Mn2Fe3Pd3Ni2(110) slab [P4mm], 3.8 Å thin film | GGA-PBEsol (remark: not the ground state) | average DOS within approximately ±0.2 eV of the Fermi level: 0.879 states/eV per atom | spin polarisation near the Fermi level: -54.92 % | largest local spin magnetic moment μ_spin: 4.176 μB
Ag2InBS4 [I-4] | HSE | CBM effective mass: 0.21 m_0
SrHOBr [P63mc], N-for-O substitution (N_O), 1-in-8 replacement | HSE | total spin moment per cell: 1 μB
Mg2Sc3Ni3 [P63/mcm], neutral Sc-on-Mg antisite (Sc_Mg), supercell of 32 atoms | HSEsol | average DOS within approximately ±0.4 eV of the Fermi level: 0.635 states/eV per atom
Sc2Au3In(10-10) slab [P-3m1], 8.2 Å thin film | HSE | calculated E_g: 0.0 eV
Y2Pt2Bi [P4/mbm] | rev-vdW-DF2 (remark: doubtful) | average DOS within approximately ±0.4 eV of the Fermi level: 0.424 states/eV per atom
MnCu2Al Heusler alloy [Fm-3m] | GGA-PBEsol | magnetic moment: 0.9 μB/atom [experiment: saturation moment per atom 0.9 μB (single crystal, 4 K, vibrating sample magnetometer)]
monoclinic LaTaO4 [P21/c] | HISS | calculated widest gap in the density of states around E_F: 5.838 eV | calculated HOMO-LUMO gap: 5.838 eV